Task: estimate the DFT (PBEsol) result for VMoC [I-4m2].
Answer: electron-phonon resistivity at 300 K 43.9 uOhm cm

Q: What does HSE06@PBE give for CdCl2-type CdBr2 (+2.4% (0001) biaxial strain, out-of-plane dimension fixed)?
A: The calculated bandgap energy is 3.65 eV.
Experimentally, unstrained CdBr2 (R-3m) has an optical gap of 4.96 eV (lowest exciton absorption band).